compound; symmetry; case; theory; remark; result; experiment
ordered Al0.75In0.25N; P63mc; +1% biaxial strain in the (0001) plane; DFT-PBEsol; -; "strain energy per atom 2.610 meV atom⁻¹; average in-plane stress (tensile positive) 3.694 GPa"; -
ZnPbSSe; P3m1; +1.5% uniaxial strain along [1-100], other dimensions held; PBE+D3(BJ); -; "strain energy per atom 1.290 meV atom⁻¹; stress along the uniaxial loading direction (positive for tension) 1.142 GPa"; -
Ti3SrBa2O9; Amm2; -; DFT (r2SCAN); -; volume 13 Å3/atom; -
magnesium germanium nitride; P3m1; +3% biaxial strain in the (0001) plane; DFT (r2SCAN); -; calculated E_gap 0.3 eV; MgGeN2 (Pna21): band gap 4.28 eV (film, optical transmittance)
GaMnPt2; Fm-3m; on the lattice of Co2MnGa; DFT-PBEsol; without LO-TO splitting; top zone-centre optical mode 338 cm-1; -
ordered Ge2.5Si0.5N4; Pm; -; PET-OMAD-S (machine-learned potential); -; volume 12 Å3/atom; -
LT-PtTiGe; -; -; B3LYP; -; calculated E_gap 2.1 eV; -
hexagonal close-packed palladium; -; -; optB86b-vdW; doubtful; average Fermi velocity 2.434 10⁵ m/s; -
K2Te; Fm-3m; at 1 GPa; DFT (LDA); -; calculated E_gap 2.1 eV; -
MoSnNa2O6; R-3; -; DFT-PBEsol; -; formation enthalpy -1.9 eV atom⁻¹; -
ordered PbZr0.5Ti0.5O3; P4mm; -; rSCAN; -; volume 14 Å3/atom; -
ReWPb2O6; Fm-3m; -; DFT-PBEsol; -; "N(E) within ~0.2 eV of EF 0.445 states/eV per atom; spin polarization around the Fermi energy -4.74 %; largest local magnetic moment (spin contribution) 0.304 Bohr magnetons"; -
α-CdSO4; Pmn21; -; PBE0@PBE; -; calculated E_gap 5.7 eV; -
In6PAs3Sb2; Cm; -; r2SCAN+D3(BJ)-ATM; -; calculated E_gap 0.0 eV; -
Ni2In3; P-3m1; -; DFT-PBEsol; doubtful: it includes the strain energy of another functional's geometry; formation enthalpy -0.2 eV atom⁻¹; formation enthalpy -104 kJ/mol (at 298 K)
V6O7F5; Amm2; Amm2 order with 60% unlike pairs; DFT-PBEsol; -; calculated E_gap 0.0 eV; -
ordered Mg0.5Zn0.5SnH3; Amm2; on the lattice of MgCuSn2H6; rev-vdW-DF2; -; N(E) within ~0.2 eV of EF 0.302 states/eV per atom; -
GeBiSb3Te7; P3m1; -; HSE06@PBE; doubtful: the step to a band edge, which was taken from another method's bands, may not hold here; calculated smallest direct gap 0.352 eV; -
Zn3Ag5; Pm; -; DFT-PBEsol; -; volume 16 Å3/atom; -
calcium bromide chloride; P2/m; +2.4% biaxial strain in the (001) plane; hybrid DFT (HSE06); -; calculated E_gap 6.2 eV; -
rock-salt BaO; Fm-3m; -; PET-MAD-S 1.6 (machine-learned potential); -; volume 21 Å3/atom; -
CoCu; P-6m2; -; PET-OMat-S (machine-learned potential); -; C44 48.83 GPa; -
Al6N5P; P3m1; -; PET-MAD-S 1.6 (machine-learned potential); -; "polycrystalline shear modulus in the Voigt-Reuss-Hill approximation 90.89 GPa; isotropic Young's modulus in the Voigt–Reuss–Hill (VRH) scheme 230.0 GPa; C11 274.9 GPa; C12 103.6 GPa; C13 97.26 GPa; C33 328.1 GPa"; -
ZrSi; Cmmm; -; DFT (r2SCAN); -; "N(E) within ~0.2 eV of EF 0.404 states/eV per atom; average Fermi velocity 4.781 10⁵ m/s"; -
Nb; Im-3m; -; GFN1-xTB (tight binding); -; volume 19 Å3/atom; volume 18.56 Å³/atom (diffraction)
InScN2; P3m1; on the lattice of InAlN2; PBE0; -; calculated E_gap 3.7 eV; -
SiTeO4; Cmmm; at 10 GPa; DFT-PBE; -; "lattice parameter along the a axis 6.629 Å; cell length b 6.619 Å; c-axis lattice parameter 2.930 Å; mass per unit volume 5.675 g/cm^3; average nearest-neighbour interatomic distance 1.853 Å; distance from oxygen to the closest atom in its first coordination shell 1.754 Å"; -
In2TlP3; P3m1; +4.5% uniaxial strain along [1-100]; DFT-PBEsol; -; "lattice parameter along the a axis 4.315 Å; c-axis lattice parameter 10.16 Å; mass per unit volume 5.509 g/cm^3; average nearest-neighbour interatomic distance 2.561 Å; distance from phosphorus to the closest atom in its first coordination shell 2.545 Å; distance from phosphorus to the furthest atom in its first coordination sphere 2.617 Å"; -
GaYInScN4; P2/m; -; GLLB-SC; -; me* 0.12 m_0; -
Sn3S4Se2; Cm; -0.75% biaxial strain in the (001) plane; DFT (LDA); doubtful; me* 0.32 m_0; -
In6As5N; P31m; -; AM05; -; calculated E_gap 0.0 eV; -
strontium iron niobate; P4/mmm; on the lattice of Ba2FeNbO6; r2SCAN+rVV10; -; "N(E) within ~0.2 eV of EF 0.142 states/eV per atom; spin polarization around the Fermi energy -57.39 %; largest local magnetic moment (spin contribution) 4.028 Bohr magnetons"; -